{"formula": "Rb₂PdF₂IBr", "sg": "Pm", "xc": "r²SCAN+D3(BJ)", "remark": "doubtful", "static k value": 6.7}
{"formula": "Ta₂Mo", "sg": "P4/mmm", "xc": "DFT-r2SCAN", "D(E) averaged from about 0.4 eV below to about 0.4 eV above E_F [states/eV per atom]": 0.914}
{"formula": "RhPdZnAl", "sg": "P4mm", "xc": "DFT-HSE06", "volume per atom [A^3/atom]": 13.6}
{"formula": "WSCl4", "sg": "P-1", "xc": "r²SCAN+D3(BJ)-ATM", "calculated minimum vertical band gap [eV]": 2.057}
{"formula": "SrGa₃Si", "sg": "I4mm", "xc": "DFT-HSE06", "volume per atom [A^3/atom]": 21.0}
{"formula": "BSi2As", "sg": "I-42d", "case": "+1% biaxial strain in the (100) plane", "xc": "DFT-PBEsol", "lowest zone-center optical phonon frequency (negative if imaginary) [cm⁻¹]": 144.5}
{"formula": "CNAS (Ca₃Al₃Si₂NbO₁₄)", "xc": "DFT-PBEsol", "volume per atom [A^3/atom]": 11.8}
{"formula": "hexagonal dilithium peroxide", "sg": "P6₃/mmc", "case": "+0.8% (0001) biaxial strain", "xc": "DFT-r2SCAN", "volume per atom [A^3/atom]": 8.0, "experiment": "unstrained LiO (P63/mmc): volume 8.47 Å³/atom (diffraction)"}
{"formula": "PdAgNiSn₂", "sg": "P3m1", "xc": "DFT-PBEsol", "volume per atom [A^3/atom]": 18.0}
{"formula": "AgMg₃Zn₂", "sg": "Amm2", "xc": "DFT-PBEsol", "E_form [eV/atom]": -0.10}
{"formula": "Sc₂InN₃", "sg": "P3̄m1", "case": "-3.6% (0001) biaxial strain", "xc": "DFT-r2SCAN", "relative change in the (0001) interplanar spacing [%]": 1.804}
{"formula": "monoclinic NO2", "sg": "P21/c", "case": "at 2 GPa", "xc": "PET-MAD-S 1.6+D3(BJ) (machine-learned potential)", "remark": "without LO-TO splitting", "highest Γ-point phonon frequency [cm⁻¹]": 1803, "experiment": "NO2 (Im-3) at ambient pressure: highest zone-centre phonon 1724 cm⁻¹ (Raman)"}
{"formula": "SrMgLa₂", "sg": "Pmm2", "xc": "DFT-PBEsol", "K_0 [GPa]": 23}
{"formula": "HfPtS₄", "sg": "C2/m", "xc": "r²SCAN+D3(BJ)", "calculated VBM–CBM gap [eV]": 0.95}
{"formula": "strontium orthoplumbate", "sg": "P2₁/m", "xc": "revPBE0", "volume per atom [A^3/atom]": 19.3, "experiment": "Sr2PbO4 (Pbam): volume 15.47 Å³/atom (diffraction)"}
{"formula": "gamma-caesium lead iodide", "sg": "Pnma", "case": "-1% (001) biaxial strain", "xc": "DFT-HSE06", "calculated VBM–CBM gap [eV]": 3.27}
{"formula": "wurtzite indium monoarsenide", "sg": "P6₃mc", "case": "-4.5% (0001) biaxial strain, out-of-plane dimension fixed", "xc": "DFT (LDA)", "strain-induced change in total energy [meV per atom]": 56.44, "mean biaxial stress (tension positive) [GPa]": -8.053}
{"formula": "Sr₂SCl₂", "sg": "P3̄m1", "case": "keeping the Ca₂SCl₂ lattice", "xc": "PBE0", "calculated VBM–CBM gap [eV]": 5.20}
{"formula": "Au4In7Cu", "sg": "P-43m", "xc": "DFT-HSE06", "calculated VBM–CBM gap [eV]": 0.00}
{"formula": "InFeNAs", "sg": "R3m", "xc": "DFT-r2SCAN", "remark": "doubtful", "density ρ [g/cm³]": 6.397, "mean NN distance [Å]": 2.113, "length of lattice vector a [Å]": 3.199, "average distance from the Fe site to its first coordination shell [Å]": 1.952}
{"formula": "MnCuZn₆", "sg": "P4/mmm", "xc": "PBEsol+DMFT", "largest local d moment surviving at long times in the paramagnet [Bohr magnetons]": 2.778, "largest equal-time local magnetic moment of any d shell [Bohr magnetons]": 3.039}
{"formula": "ordered BaSe₀.₂₅Te₀.₇₅", "sg": "Cmmm", "case": "+1.6% (001) biaxial strain", "xc": "N12", "orientationally averaged electronic relative permittivity ε_r,∞": 5.706, "n_∞ (orientational average)": 2.389}
{"formula": "CdSb₂", "sg": "I4₁22", "case": "+0.75% (110) biaxial strain", "xc": "DFT-r2SCAN", "relative change in the (110) interplanar spacing [%]": -0.403}
{"formula": "Hg₃CdS₂Se₂", "sg": "Cmm2", "xc": "Stillinger-Weber (force field)", "K_0 [GPa]": 59}
{"formula": "KCd₂InSe₄", "sg": "I4̄2m", "case": "+3% (001) biaxial strain", "xc": "DFT-r2SCAN", "length of lattice vector a [Å]": 7.107, "c-axis lattice parameter [Å]": 9.512, "density ρ [g/cm³]": 4.803, "mean NN distance [Å]": 2.689, "shortest center-to-vertex distance in the In coordination polyhedron [Å]": 2.578, "longest In bond length in the first coordination shell [Å]": 2.578}
{"formula": "PtAg₃", "sg": "Pm3̄m", "case": "ε_[001] = -1%, uniaxial", "xc": "DFT-r2SCAN", "lowest zone-center optical phonon frequency (negative if imaginary) [cm⁻¹]": 109.0}
{"formula": "AlGa₃N₃P", "sg": "Cm", "xc": "DFT-HSE06", "E_form [eV/atom]": -0.49}
{"formula": "Sr₃Mn₂O₈", "sg": "R3̄m", "xc": "r²SCAN+rVV10", "CBM effective mass [m_0]": 1.66}
{"formula": "antifluorite dilithium telluride", "sg": "Fm3̄m", "xc": "DFT-HSE06", "calculated VBM–CBM gap [eV]": 3.18}
{"formula": "orthorhombic nickel monogermanide", "xc": "DFT-r2SCAN", "volume per atom [A^3/atom]": 13.3, "experiment": "volume 13.40 Å³/atom (diffraction)"}
{"formula": "Hf₂TaCN", "sg": "R3m", "xc": "DFT-r2SCAN", "phonon-limited basal-plane resistivity at 300 K [μΩ·cm]": 30.31, "c-axis resistivity due to electron-phonon scattering at 300 K [μΩ·cm]": 19.11, "λ_ep": 0.274, "300 K electron mean free path [nm]": 10.02}
{"formula": "Ni₂AuIn₂", "sg": "P3m1", "xc": "DFT-HSE06", "calculated VBM–CBM gap [eV]": 0.00}